Calculated properties

compound, space group, observed, method, mean atomic volume [Å3/atom]
NaAg₂NpCl₈, P1̄, -, r2SCAN+rVV10, 26
K₃In(IO₃)₆, P1̄, "volume 16.76 Å³/atom (293 K, diffraction)", r2SCAN, 17
Cs₂NaInH₆, Fm3̄m, -, r2SCAN, 17
Ba2ScO3F, P4/nmm, -, r2SCAN, 17
Mg₂Cu₃Ga₂, C2/m, -, r2SCAN, 15
zinc germanium arsenide (ZnGeAs₂), R3m, ZnGeAs2 (I-42d): volume 22.40 Å³/atom (diffraction), r2SCAN, 23
PtAsBr, P42/mmc, -, r2SCAN+rVV10, 24
cesium hexafluoronickelate(IV) (Cs₂NiF₆), Fm3̄m, -, r2SCAN+U, 20
Ba5Al5Si, P-6m2, -, r2SCAN, 31
La6Fe2In, Immm, -, r2SCAN, 31
ScAu₂Zn₂, P2₁/m, -, r2SCAN, 17
BaSrH₃Br, P3m1, -, r2SCAN, 20
tellurium trioxide (TeO₃), Pna2₁, TeO3 (R-3c): volume 11.27 Å³/atom (diffraction), r2SCAN, 12
RbLi₄NbO₅, P1̄, -, r2SCAN, 11
LiPbAcS₃, P2₁/m, -, r2SCAN+rVV10, 26
TaRhIrGa, I4̄m2, -, r2SCAN, 15